{"compound": "marcasite-type OsSb2", "system": "+1% uniaxial strain along [100]", "method": "DFT (PBEsol)", "energy relative to the unstrained cell [meV/atom]": 1.399, "uniaxial stress, positive in tension [GPa]": 2.113}
{"compound": "Cd2Zn2S3Se", "space_group": "P3m1", "method": "PBE+D4", "calculated smallest direct gap [eV]": 1.164}
{"compound": "hexagonal CdTe", "method": "Stillinger-Weber (force field)", "elastic constant C44 [GPa]": 18.19, "Poisson's ratio (Hill average)": 0.297, "longitudinal speed of sound in a polycrystal [km/s]": 3.435, "transverse speed of sound in a polycrystal [km/s]": 1.844, "elastic Debye temperature [K]": 189.3, "observed": "CdTe (cubic, F-43m): Debye temperature = 160 K; CdTe (zincblende, F-43m): Poisson's ratio = 0.41, longitudinal speed of sound = 3.4 km/s (300 K), transverse speed of sound = 1.7 km/s (300 K)"}
{"compound": "PtTiSi", "space_group": "Pnma", "system": "-2.4% biaxial strain in the (100) plane", "method": "MACE-MPA-0 (machine-learned potential)", "volume [Å³ per atom]": 14.7}
{"compound": "In3I2Br", "space_group": "P-6m2", "method": "DFT (PBEsol)", "calculated smallest direct gap [eV]": 0.983}
{"compound": "Ba2ScTaO6", "space_group": "P4/mmm", "system": "P4/mmm order with 33% unlike pairs", "method": "MACE-MPA-0+D3(BJ) (machine-learned potential)", "energy relative to the Pmm2 order [meV/atom]": 0.194}
{"compound": "CoRhAl4", "space_group": "R-3m", "method": "DFT (PBE)", "density of states within about 0.2 eV of the Fermi level [states/eV per atom]": 0.504}
{"compound": "BiSnCuAu", "space_group": "P3m1", "method": "PET-OMat-S (machine-learned potential)", "energy of formation [eV per atom]": -0.04}
{"compound": "Ba3AsPO8", "space_group": "R3m", "system": "+4.5% uniaxial strain along [0001]", "method": "PET-OMat-S (machine-learned potential)", "volume [Å³ per atom]": 16.4}
{"compound": "CSi3", "space_group": "P-4m2", "method": "DFT (PBEsol)", "volume [Å³ per atom]": 14.6}
{"compound": "B1 ZrN", "system": "-1% uniaxial strain along [110]", "method": "DFT (PBEsol)", "calculated band gap [eV]": 0.00, "observed": "unstrained ZrN (Fm-3m): band gap = 0 eV (a metal, no gap)"}
{"compound": "Ge2Sn", "space_group": "I4/mmm", "method": "rev-vdW-DF2", "volume [Å³ per atom]": 21.8}
{"compound": "Mo2SSe2Te", "space_group": "P3m1", "system": "+2.25% shear strain between [11-20] and [0001]", "method": "DFT-LDA", "calculated smallest direct gap [eV]": 0.889}
{"compound": "wurtzite AlSb", "method": "DFT-LDA", "remark": "without LO-TO splitting", "top optical phonon [cm⁻¹]": 327, "observed": "AlSb (F-43m): highest zone-centre phonon = 319 cm⁻¹ (infrared reststrahlen reflectivity)"}
{"compound": "Mn3PtCu2Sb3", "space_group": "P3m1", "method": "DFT (PBE)", "calculated band gap [eV]": 0.00}
{"compound": "GeSi2N4", "space_group": "Pm", "system": "+1.6% uniaxial strain along [001]", "method": "HSE06@PBE", "calculated band gap [eV]": 5.16}
{"compound": "MgZnO2", "space_group": "P-3m1", "system": "+1.2% uniaxial strain along [11-20]", "method": "r2SCAN meta-GGA", "lowest optical phonon at the zone centre (negative if imaginary) [cm⁻¹]": 81.34}
{"compound": "AlTa", "space_group": "P-6m2", "method": "DFT (PBE)", "volume [Å³ per atom]": 17.3}
{"compound": "tetragonal TiBaO3", "space_group": "P4mm", "system": "+2% uniaxial strain along [100]", "method": "DFT-LDA", "energy relative to the unstrained cell [meV/atom]": 3.799, "uniaxial stress, positive in tension [GPa]": 4.936}
{"compound": "BaSrZr2O6", "space_group": "P4/mmm", "system": "-0.75% biaxial strain in the (001) plane", "method": "DFT (PBE)", "energy relative to the unstrained cell [meV/atom]": 1.979, "mean in-plane stress, positive in tension [GPa]": -2.650}
{"compound": "Hf4C3N", "space_group": "Pm-3m", "method": "PET-OMAD-S (machine-learned potential)", "longitudinal speed of sound in a polycrystal [km/s]": 5.966, "transverse speed of sound in a polycrystal [km/s]": 3.610, "elastic Debye temperature [K]": 518.8}
{"compound": "Be2K2AsP", "space_group": "P-6m2", "method": "PET-OMAD-S (machine-learned potential)", "volume [Å³ per atom]": 21.2}
{"compound": "Pb6SeS5", "space_group": "C2/m", "system": "-0.75% biaxial strain in the (010) plane", "method": "DFT (PBE)", "remark": "doubtful", "mean electron mass [electron masses]": 0.15}
{"compound": "Ge3Si3N8", "space_group": "C2", "system": "on the lattice of Zr3Si3N8", "method": "r2SCAN meta-GGA", "mean electron mass [electron masses]": 0.25}